Compound	Space group	Theory	Result	measured
CuCrSrAs$_2$	I$\bar{4}$m2, tetragonal	r2SCAN meta-GGA	Sr 4d PDOS at E$_F$ (states/eV/Sr atom) 0.22; Cr 3d PDOS at E$_F$ (states/eV/Cr atom) 0.72; Cu 3d PDOS at E$_F$ (states/eV/Cu atom) 0.14; As 4s PDOS at E$_F$ (states/eV/As atom) 0.026; As 4p PDOS at E$_F$ (states/eV/As atom) 0.33	-
C15 Rh$_2$Yb	-	r2SCAN meta-GGA	mean atomic volume 17.3 Å³/atom	volume = 17.10 Å³/atom (diffraction)
scheelite-type MoSrO$_4$	-	r2SCAN meta-GGA	average QTAIM atomic volume of Sr 16.4 Å^3; average QTAIM atomic volume of Mo 10.1 Å^3; average QTAIM atomic volume of O 15.3 Å^3	-
N$_2$H$_8$MoCl$_6$	C2/m, monoclinic	r2SCAN+U+rVV10	average QTAIM atomic volume of N 14.8 Å^3; average QTAIM atomic volume of H 2.9 Å^3; average QTAIM atomic volume of Mo 12.2 Å^3; average QTAIM atomic volume of Cl 28.8 Å^3	-
Rh3Ir4	I4/mmm	r2SCAN meta-GGA	⟨q$_{Bader}$⟩(Rh) 0.05 e; ⟨q$_{Bader}$⟩(Ir) -0.04 e	-
ScY$_3$C$_2$Te$_2$	P3m1, trigonal	r2SCAN meta-GGA	average QTAIM atomic volume of Y 15.0 Å^3; average QTAIM atomic volume of Sc 11.1 Å^3; average QTAIM atomic volume of C 22.0 Å^3; average QTAIM atomic volume of Te 35.5 Å^3	-
ZnAu$_6$	P4/mmm, tetragonal	r2SCAN meta-GGA	mean atomic volume 18.4 Å³/atom	-
RhRb$_3$F$_7$	Cm, monoclinic	r2SCAN meta-GGA	V$_{zz}$(Rh) -25.9 ×10²¹ V/m²; EFG asymmetry (Rh) 0.04	-
HfMg	P4/nmm, tetragonal	r2SCAN meta-GGA	maximum ρλ over the transport axes 41.9 ×10⁻¹⁶ Ω m²	-
Al$_6$NiFe$_5$	Cmmm, orthorhombic	r2SCAN meta-GGA	Fe 3d PDOS at E$_F$ (states/eV/Fe atom) 0.71; Ni 3d PDOS at E$_F$ (states/eV/Ni atom) 0.25; Al 3p PDOS at E$_F$ (states/eV/Al atom) 0.13	-
SnNiSr	C2/m, monoclinic	r2SCAN meta-GGA	average QTAIM atomic volume of Sr 20.8 Å^3; average QTAIM atomic volume of Ni 20.0 Å^3; average QTAIM atomic volume of Sn 34.6 Å^3	-
SnGa$_4$Te$_7$	Pmn2$_1$, orthorhombic	HSE06 hybrid DFT	theoretical band gap E$_g$ 1.56 eV	-
C$_{14}$H$_{18}$ClN$_3$O$_4$	P$\bar{1}$, triclinic	HSE06 hybrid DFT	theoretical minimum direct band gap 3.11 eV; theoretical E$_g$ (with SOC) 3.11 eV	-
C$_{18}$H$_{14}$N$_4$O$_2$S	P$\bar{1}$, triclinic	r2SCAN+rVV10 shifted to the HSE06 gap	static refractive index n(0) 1.90; optical permittivity ε$_{opt}$ 3.62; 589 nm refractive index 2.06; birefringence in the long-wavelength limit 0.358; refractive-index anisotropy at 589 nm 0.578; photon energy at which the direct absorption coefficient reaches 1 μm⁻¹ 2.29 eV	-
Ba2AgPaS5	Cmc21	r2SCAN+rVV10	V$_{zz}$(Ag) 12.7 ×10²¹ V/m²; EFG asymmetry (Ag) 0.76; V$_{zz}$(Pa) 30.8 ×10²¹ V/m²; EFG asymmetry (Pa) 0.61	-
RbNaAgAs	P21/m	r2SCAN+rVV10	mean atomic volume 27.4 Å³/atom	-
CrIrSe4	P21/c	r2SCAN meta-GGA	average QTAIM atomic volume of Cr 10.5 Å^3; average QTAIM atomic volume of Ir 17.2 Å^3; average QTAIM atomic volume of Se 20.7 Å^3	-
PtS$_2$	R$\bar{3}$m, rhombohedral	r2SCAN+rVV10 shifted to the HSE06 gap	n(E ⊥ c) at 589 nm 5.06; refractive index at 589 nm for light polarized along c 4.09	-
Mn4RhS8	C2/m	r2SCAN meta-GGA	minimum Mn–S interatomic distance 2.28 Å; minimum Rh–S interatomic distance 2.39 Å	-
Ni$_{10}$ZrSr	Pmmm, orthorhombic	r2SCAN meta-GGA	net magnetization 0.33 μB per atom	-
ThGa$_3$Br$_7$	Cm, monoclinic	r2SCAN+rVV10	theoretical SOC-corrected minimum direct gap 3.24 eV	-
C6H12Ga4O18P6	P-1	r2SCAN+rVV10	formation energy from the elements -1.44 eV per atom	-
SnIn$_4$MgSe$_8$	R3m, rhombohedral	r2SCAN+rVV10	unscreened plasma frequency 1.99 eV; square root of the mean-square Fermi velocity 3.69 ×10⁵ m/s; electrical resistivity times electron MFP 54.0 ×10⁻¹⁶ Ω m²; lowest plasma frequency ω$_p$ 1.92 eV; largest principal plasma frequency 2.11 eV; resistivity scaling figure of merit ρλ for the best axis 51.5 ×10⁻¹⁶ Ω m²	-
TiPd14Ag	P4/mmm	r2SCAN meta-GGA	⟨q$_{Bader}$⟩(Ti) 1.62 e; ⟨q$_{Bader}$⟩(Pd) -0.13 e; ⟨q$_{Bader}$⟩(Ag) 0.16 e	-
HgMg$_2$Se$_3$	Cc, monoclinic	HSE06 hybrid DFT	theoretical band gap E$_g$ 2.20 eV	-
Au$_4$SrBa	P6/mmm, hexagonal	r2SCAN meta-GGA	incompressibility 55 GPa	-
RuNiYSi$_2$	I$\bar{4}$m2, tetragonal	r2SCAN meta-GGA	mean atomic volume 15.6 Å³/atom	-
Sn$_2$InNi$_3$	P6/mmm, hexagonal	r2SCAN meta-GGA	formation energy from the elements -0.24 eV per atom	-
Cu$_7$P$_{12}$S$_9$Cl$_7$	P6$_3$mc, hexagonal	r2SCAN shifted to the HSE06 gap	n(E ⊥ c) at 589 nm 2.68; refractive index at 589 nm for light polarized along c 2.42	-
KBiGa2I6	R3	r2SCAN+rVV10	energy above the hull (EAH) 119 meV per atom; cohesive energy E$_c$ 2.44 eV per atom; density ρ 4.59 g/cm³; ΔE$_f$ with SOC -0.581 eV per atom	-
In$_2$Ba$_3$Te$_6$	C2/c, monoclinic	r2SCAN+rVV10	V$_{zz}$(In) 7.75 ×10²¹ V/m²; EFG asymmetry (In) 0.85; In quadrupolar coupling constant C$_Q$ (absolute value) 145 MHz; frequency of the uppermost In NQR line 22.6 MHz	-
Ca4CuAg3	Pmm2	r2SCAN meta-GGA	Ca 3d PDOS at E$_F$ (states/eV/Ca atom) 0.55; Cu 3d PDOS at E$_F$ (states/eV/Cu atom) 0.054; Ag 4d PDOS at E$_F$ (states/eV/Ag atom) 0.030	-